Computed values

[RPBE] vacancy-ordered double perovskite Cs2SnBr6 (space group Fm-3m) (remark: doubtful: it includes the strain energy of another functional's geometry): ΔE_f = -1.36 eV per atom
[PBE+D3(BJ)] VSe2 (space group P-3m1, trigonal), substitutional As on the Se site, biaxial ε_∥ = +1.5% on (0001), doping level 1/16 (remark: doubtful): total spin moment per cell = 0.150 μ_B
[HSE06@PBE] ZnGeN2 (space group P2_1/c, monoclinic), (010) facet, 12.7 Å slab: calculated band gap E_g = 2.91 eV; vs measured: bulk ZnGeN2 (beta-NaFeO2-type orthorhombic, Pna21): band gap 3.4 eV (powder, UV-vis diffuse reflectance)
[r2SCAN] ordered Zn2ZrSi0.5Ge0.5N4 (space group P1, triclinic): volume per atom = 12.2 Å^3/atom
[PBEsol] cubic HgTe (space group F-43m, cubic), (110) facet, 9.2 Å slab: E_surf = 0.18 J/m²
[LDA] BAlAsSb (space group P3m1, trigonal), (11-20) facet, 5.6 Å slab (remark: doubtful: the gap is so narrow that the bands may be crossed or inverted): calculated band gap E_g = 0.14 eV
[PET-OMat-S (machine-learned potential)] W2SSe3 (space group P3m1), Cl substituting for Se (site 2 of 3), 1 in 12 (remark: doubtful: it includes the strain energy of another functional's geometry): substitutional energy = 0.50 eV
[PBE] brookite TiO2 (space group Pbca, orthorhombic), (010) facet, 9.3 Å slab: E_vac − E_VBM = 7.90 eV; vs measured: TiO2 (phase not stated): ionisation energy 7.3 eV
[PBEsol] Al2Ga2P3Cl3 (space group C2, monoclinic), (100) facet, 20.5 Å slab: calculated direct band gap = 1.274 eV
[r2SCAN] B2 LaMg, (110) facet, 8.4 Å slab (remark: doubtful: it includes the strain energy of another functional's geometry): E_surf = 0.83 J/m²
[PBE] β-Sn3N4 (space group P6_3/m, hexagonal): volume per atom = 17.1 Å^3/atom
[SevenNet-0 (machine-learned potential)] Sc2BiSbSe2Te4 (space group Pm, monoclinic): ΔE_f = -0.76 eV per atom